Computed values

Q: What does B3LYP give for tetragonal Zn$_{8}$Be$_{8}$TiGe$_{15}$N$_{32}$ (space group P$\bar{4}$, No. 81)?
A: The formation energy is -0.4 eV/atom.

Q: What does r²SCAN give for trigonal Zr$_{2}$TaC$_{2}$N (space group P$\bar{3}$m1, No. 164)?
A: The volume is 12 Å³/atom.

Task: estimate the r²SCAN result for the (061) surface of VReN3 (space group Cmcm).
Answer: surface energy 1.5 J/m2

Q: What does r²SCAN give for tetragonal CoNi$_{2}$Se (space group P4/nmm, No. 129)?
A: The formation energy is -0.1 eV/atom.

Task: estimate the r2SCAN+rVV10 result for tetragonal Na$_{5}$Ir$_{8}$B$_{8}$ (space group I4/mmm, No. 139).
Answer: net magnetic moment 0.0 μB/atom

Task: estimate the r2SCAN+rVV10 result for monoclinic ordered W$_{0.5}$Mo$_{0.5}$O$_{3}$ (space group P2$_{1}$, No. 4).
Answer: bulk modulus 48 GPa

Task: estimate the r²SCAN result for tetragonal TiCu$_{2}$Al$_{2}$Si$_{3}$P$_{8}$ (space group P$\bar{4}$, No. 81).
Answer: net magnetic moment 0.0 μB/atom

Q: What does r²SCAN give for hexagonal CaGd$_{3}$LuSi$_{3}$O$_{13}$ (space group P6$_{3}$, No. 173)?
A: The formation energy is -3.5 eV/atom.

Task: estimate the r2SCAN+rVV10 result for monoclinic Ga$_{2}$AlTe$_{3}$ (space group C2/m, No. 12).
Answer: net magnetic moment 0.0 μB/atom

Task: estimate the r2SCAN+rVV10 result for YCuS2 (space group Pnma).
Answer: formation energy -1.6 eV/atom

Q: What does r²SCAN give for the (001) tetragonal Hf$_{3}$Rh$_{2}$Bi$_{2}$ surface (space group I4/mmm, No. 139)?
A: The work function is 4.2 eV.

Task: estimate the r²SCAN result for triclinic Sr$_{5}$EuYAl(BO$_{3}$)$_{6}$ (space group P1, No. 1).
Answer: calculated band gap 1.3 eV

Task: estimate the HSE result for orthorhombic RbCuHfS$_{3}$ (space group Cmcm, No. 63).
Answer: calculated least direct gap 1.67 eV
When it is measured, the band gap is 1.7 eV (powder, diffuse reflectance).

Q: What does r²SCAN give for Mg2SbN3 (space group C2/c)?
A: The bulk modulus is 167 GPa.

Q: What does r²SCAN give for tetragonal Sc$_{3}$GeS$_{2}$ (space group I4/mmm, No. 139)?
A: The shear modulus is 60 GPa and the Young's modulus is 148 GPa.

Q: What does HSE give for orthorhombic SrGaSbO (space group Pnma, No. 62)?
A: The calculated least direct gap is 1.77 eV and the calculated band gap with spin-orbit coupling is 1.63 eV.